Formula	Space group	Case	Theory	Remark	Result	lab value
Cs₂NaVO₄(010)	P2₁/m, #11	15.3 Å thin film	r²SCAN+D3(BJ)	-	conduction band minimum below the vacuum level 1.36 eV	-
Cd₅Hg₂Te₇	Cm, #8	-	DFT-PBEsol	-	calculated HOMO-LUMO energy gap ΔEHL 0.053 eV	-
Sb₄SSeTe₄	R3m, #160	-	optB86b-vdW	-	calculated HOMO-LUMO energy gap ΔEHL 0.155 eV	-
Rb₂HfF₆(11-20)	P-3m1, #164	6.1 Å thin film	hybrid DFT (HSE06)	-	IP 9.56 eV	-
Y₂ScN₃	Immm, #71	-	MACE-MPA-0 (machine-learned potential)	-	lowest optical-branch frequency at the BZ center (negative for an imaginary mode) -50.01 1/cm	-
Al₄AsSb₃(11-20)	P3m1, #156	8.5 Å thin film	DFT (r2SCAN)	-	γ_surf 0.56 J m-2	-
CuAl₇	Cm, #8	substitutional Ge impurity at the Al site (Ge(Al)) (next to 8 Al and 4 Cu), site fraction 1/42	DFT (r2SCAN)	-	density of states within about 0.4 eV of the Fermi energy 0.333 states/eV per atom	-
Mg₃Y₂Co₂(100)	Cmmm, #65	7.4 Å thin film	hybrid DFT (HSE06)	-	electron work function 3.42 eV	-
MgCdZn₄S₂Se₄	P1, #1	-	SevenNet-l3i5 (machine-learned potential)	-	formation energy from the elements -0.81 eV/atom	-
ScZr2P	Cmcm	(001) surface, 12.5 Å film	MS-PBEl	-	density of states within about 0.2 eV of the Fermi energy 0.931 states/eV per atom	-
Fe3Co	Cmmm	neutral Co vacancy, 32-atom cell	PBEsol+DMFT	-	maximum PM-phase persistent d-shell moment 2.251 μ_B; largest instantaneous d-shell magnetic moment 2.606 μ_B	-
Ba₄PdZn₃	Pmm2, #25	substitutional In impurity at the Zn site (In(Zn)) (site 3 of 3), site fraction 1/12	AM05	-	density of states within about 0.4 eV of the Fermi energy 0.750 states/eV per atom	-
BaIrIn₂(110)	Cmcm, #63	8.2 Å thin film	HSEsol+SOC	-	electron work function 3.82 eV	-
Sn₂PtS₅Se	-	ultrathin sheet	optB88-vdW	doubtful	IP 6.57 eV	-
Zr₂AuC(001)	Cmcm, #63	9.3 Å thin film	hybrid DFT (HSE06)	-	density of states within about 0.2 eV of the Fermi energy 0.592 states/eV per atom	-
AuSn₄	-	thin film exposing the (001) face, around 10 angstroms thick, outermost tin swapped out for silver	DFT-PBEsol	-	calculated bandgap energy 0.00 eV	-
Ga₃PAsSb	Cm, #8	substitutional Bi impurity at the Sb site (Bi(Sb)) (site 2 of 2), 8.33% Bi-doped	r²SCANh	-	calculated largest gap near EF 0.454 eV; calculated HOMO-LUMO energy gap ΔEHL 0.454 eV	-
YZn₂Ge₂(001)	Cmcm, #63	4.0 Å thin film	DFT (r2SCAN)	-	γ_surf 0.84 J m-2	-
Ni₃Se₄O₁₀Cl₂	C2/m, #12	substitutional Sb impurity at the Se site (Sb(Se)), site fraction 1/8	DFT-PBEsol	not the ground state	total spin magnetic moment of the cell 11 μ_B; largest atomic spin magnetic moment 1.511 μ_B	-
Ta8Sn	I4/mmm	(110) surface, 20.8 Å film	hybrid DFT (HSE06)	-	electron work function 5.06 eV	-
BiAs₃	R-3m, #166	neutral vacancy on the Bi sublattice (V(Bi)), supercell of 32 atoms, under arsenic-rich conditions	SevenNet-l3i5 (machine-learned potential)	-	defect formation enthalpy ΔHf 0.70 eV	-
Ca₃Au₄Ge₂(110)	C2/m, #12	8.2 Å thin film	PET-OMAD-S (machine-learned potential)	-	γ_surf 0.94 J m-2	-
V2S3	R-3c	(11-20) surface, 8.4 Å film	DFT (r2SCAN)	doubtful: the cells may be in different spin or electronic states, so their differences needn't come from the stated change	γ_surf 0.27 J m-2	-
rutile HfO₂	P4₂/mnm, #136	-	MACE-MPA-0+D3(BJ) (machine-learned potential)	-	V/N 12.6 Å³/atom	HfO2 (P21/c): volume = 11.53 Å³/atom (diffraction)